Within DFT (r2SCAN), TaIrGe in F-43m is found to have a crystallographic density Dx of 13.82 g/cm³ and a cohesive energy Ec of 7.02 eV/atom.

IrTeI in C2/m was studied in r2SCAN+rVV10, where its crystallographic density Dx equals 8.84 g/cm³, its ΔE vs. competing phases equals 41 meV per atom and its cohesive energy Ec equals 4.07 eV/atom.

Within DFT (r2SCAN), BaMnO2 in P41212 is found to have a crystallographic density Dx of 5.55 g/cm³, a ΔE vs. competing phases of 123 meV per atom and a cohesive energy Ec of 5.04 eV/atom.

Cs6Fe4O9 in P1 was studied in r2SCAN+rVV10, where its calculated E_gap equals 2.3 eV.

Within r2SCAN+rVV10, Mn2PdTe3 in P-6m2 is found to have an atomic volume of 23 Å^3/atom.

AlAsO4 in I-4 was studied in AFQMC on cohesion (with the RPA's size correction), where its cohesive energy from auxiliary-field quantum Monte Carlo equals 5.18 eV/atom and its ratio of the correlation contribution to the total cohesive energy equals 39 %.

Ba2NiH5 in Pmn21 was studied in DFT (r2SCAN), where its formation energy per atom equals -0.5 eV/atom.

Within an optimally tuned hybrid with spin-orbit coupling, LiInS2 in Cm is found to have a calculated E_gap of 3.5 eV. In the lab, LiInS2 (orthorhombic wurtzite-type (beta-NaFeO2 type), Pna21) shows a band gap of 3.72 eV (single crystal, 80 K, optical absorption edge).

Within DFT (r2SCAN), Cr3TiTe6 in P-31c is found to have a crystallographic density Dx of 6.19 g/cm³, a ΔE vs. competing phases of 3 meV per atom, a cohesive energy Ec of 3.44 eV/atom and a density of states at the Fermi level of 0.44 per eV per atom.

CaEuSi2O6 in Fm-3m was studied in DFT (r2SCAN), where its shear elastic modulus equals 158 GPa and its Young's modulus equals 380 GPa.

Within r2SCAN+rVV10, Pb2Mn3Ge2O12 in R-3 (remark: the magnetic order is undecided) is found to have a net magnetization of 0.0 μB per atom.

Cs4CuO4 in P-1 was studied in DFT (r2SCAN), where its calculated E_gap equals 0.9 eV.

LiNiZnSi in F-43m was studied in DFT (r2SCAN), where its shear elastic modulus equals 57 GPa and its Young's modulus equals 147 GPa.

Pd5SnSi in P4/mmm was studied in DFT (r2SCAN), where its net magnetization equals 0.0 μB per atom.

TiRh3 in P63/mmc was studied in DFT (PBE), where its bulk elastic modulus equals 229 GPa.

Within r2SCAN+rVV10, Na2PtC2 in P-3m1 is found to have a crystallographic density Dx of 4.97 g/cm³, a ΔE vs. competing phases of 24 meV per atom and a cohesive energy Ec of 4.85 eV/atom.